{"formula": "NiC2N2SeS", "sg": "No. 8", "xc": "BEEF-vdW", "computed band gap Eg [eV]": 0.5}
{"formula": "W2Mo3N5", "sg": "P-6m2", "xc": "PET-MAD-S 1.6 (machine-learned potential)", "compression modulus [GPa]": 303}
{"formula": "ScNi6Ge4", "sg": "P-6m2", "xc": "r2SCAN", "lattice constant a [Å]": 6.745, "unit-cell edge length c [Å]": 3.642}
{"formula": "TeS2", "sg": "No. 5", "case": "2D form, 2 ML", "xc": "sX-LDA", "computed band gap Eg [eV]": 2.1}
{"formula": "CaTiIrGa", "sg": "No. 216", "xc": "r²SCAN+SOC", "mean atomic volume [Å³/atom]": 17}
{"formula": "TlCu3S2", "sg": "C2/m", "case": "(110) surface, 10.9 Å film", "xc": "HSE06", "remark": "doubtful: it includes the strain energy of another functional's geometry", "surface formation energy [J m⁻²]": 0.3}
{"formula": "KMgTlSiTe4", "sg": "No. 23", "case": "Mg-site Ag, substituted fraction x = 1/4", "xc": "HSE06", "computed widest gap in the density of states around EF [eV]": 1.585, "total spin moment per cell [μ_B]": 1, "max. atomic spin moment ms [μ_B]": 0.143}
{"formula": "ThZrTiO6", "sg": "No. 8", "xc": "r²SCAN+D3(BJ)-ATM", "computed widest gap in the density of states around EF [eV]": 3.700, "computed gap between the highest occupied and lowest unoccupied levels [eV]": 3.700}
{"formula": "Heusler NbNi2Ga(110)", "case": "6.3 Å thick film", "xc": "vdW-DF-cx", "computed band gap Eg [eV]": 0.0, "experiment": "bulk NbNi2Ga (Fm-3m): band gap 0 eV (a metal, no gap)"}
{"formula": "In3NAsSb(010)", "sg": "No. 8", "case": "8.2 Å thick film", "xc": "MS-PBEl", "EA [eV]": 4.1}
{"formula": "IrCo2Ga(110)", "sg": "No. 216", "case": "4.1 Å thick film", "xc": "PBEsol+DMFT", "computed band gap Eg [eV]": 0.0}
{"formula": "MgSnAt4", "sg": "No. 12", "case": "2D form, 2 ML", "xc": "vdW-DF-cx", "EA [eV]": 3.6}
{"formula": "HfTaFe4", "sg": "No. 216", "case": "neutral missing Hf atom, 24 atoms per supercell, pure elements as reference", "xc": "SevenNet-l3i5 (machine-learned potential)", "defect formation energy [eV]": 3.1}
{"formula": "Ru3GaAl2(010)", "sg": "No. 65", "case": "19.0 Å thick film", "xc": "r²SCAN+SOC", "electron work function [eV]": 4.8}
{"formula": "Zr6FeAs2", "sg": "No. 157", "case": "As-site Ge, substituted fraction x = 1/6", "xc": "LDA", "remark": "doubtful: it includes the strain energy of another functional's geometry", "substitution energy [eV]": 0.9}
{"formula": "FeGa3", "sg": "No. 136", "case": "Ga-site Sc (2-fold site), substituted fraction x = 1/24", "xc": "r2SCAN", "computed widest gap in the density of states around EF [eV]": 0.217, "computed gap between the highest occupied and lowest unoccupied levels [eV]": 0.217}
{"formula": "CaCdPb(10-10)", "sg": "No. 189", "case": "6.7 Å thick film", "xc": "PBEsol", "surface formation energy [J m⁻²]": 0.9}
{"formula": "Ba2AuN", "sg": "No. 160", "xc": "PBEsol", "softest optical mode frequency at q = 0 (negative if unstable) [cm-1]": 54.12}
{"formula": "TiIrGe", "sg": "No. 187", "xc": "r2SCAN", "heat of formation [eV/atom]": -0.8}
{"formula": "TiFeIrIn", "sg": "No. 216", "xc": "PBEsol", "DOS within ~0.4 eV of EF [states/eV per atom]": 0.464}
{"formula": "NaTlCdTe2", "sg": "No. 12", "case": "neutral Li interstitial, 30 atoms per supercell, pure elements as reference", "xc": "r²SCAN+SOC", "remark": "doubtful: it includes the strain energy of another functional's geometry", "defect formation energy [eV]": -0.1}
{"formula": "SrCaZn2Si2", "sg": "No. 164", "case": "neutral missing Si atom, 24 atoms per supercell, pure elements as reference", "xc": "r²SCAN+SOC", "defect formation energy [eV]": 2.2}
{"formula": "Pb3S2Se(010)", "sg": "No. 11", "case": "8.4 Å thick film", "xc": "r2SCAN", "mean NN distance [Å]": 2.755, "extent of the slab's atomic coordinates along the surface normal [Å]": 6.556, "shortest interatomic distance d_min [Å]": 2.721}
{"formula": "BeO2", "sg": "No. 205", "xc": "HSE06", "heat of formation [eV/atom]": -1.4}
{"formula": "ordered W0.8Mo0.2", "sg": "No. 87", "xc": "HSE06", "computed band gap Eg [eV]": 0.0}
{"formula": "Zr5Ru4Ni(110)", "sg": "No. 123", "case": "9.1 Å thick film", "xc": "PBEsol", "DOS within ~0.2 eV of EF [states/eV per atom]": 0.789}
{"formula": "ordered Sr0.5Ca0.5Ag", "sg": "No. 51", "case": "neutral missing Ag atom (next to 2 Ag, 6 Ca and 1 Sr), 32 atoms per supercell, pure elements as reference", "xc": "HSE06", "remark": "doubtful: it includes the strain energy of another functional's geometry", "defect formation energy [eV]": 0.8}
{"formula": "Zr3PtNi2Zn3", "sg": "P-62m", "case": "(10-10) surface, 18.0 Å film", "xc": "r2SCAN", "DOS within ~0.2 eV of EF [states/eV per atom]": 0.712}
{"formula": "BaSb2B2O7", "sg": "No. 155", "case": "Sb-site Hf, substituted fraction x = 1/8", "xc": "r2SCAN", "lattice constant a [Å]": 5.070, "unit-cell edge length c [Å]": 21.85, "doped-site bond distance d_avg, averaged over the 3 nearest neighbours [Å]": 1.944, "relative change in volume per atom [%]": -2.047}
{"formula": "Mo2SeTe3", "sg": "Pm", "case": "sheet, 1 layer", "xc": "rVV10", "heat of formation [eV/atom]": -0.2}
{"formula": "BaCaMg", "sg": "No. 12", "case": "Ca-site Zr, substituted fraction x = 1/12", "xc": "r2SCAN", "DOS within ~0.4 eV of EF [states/eV per atom]": 1.220}
{"formula": "Sb2CrS6", "sg": "C2/m", "case": "sheet, 2 layers", "xc": "LDA", "DOS within ~0.2 eV of EF [states/eV per atom]": 0.334, "degree of spin polarisation around EF [%]": -38.92, "max. atomic spin moment ms [μ_B]": 2.456}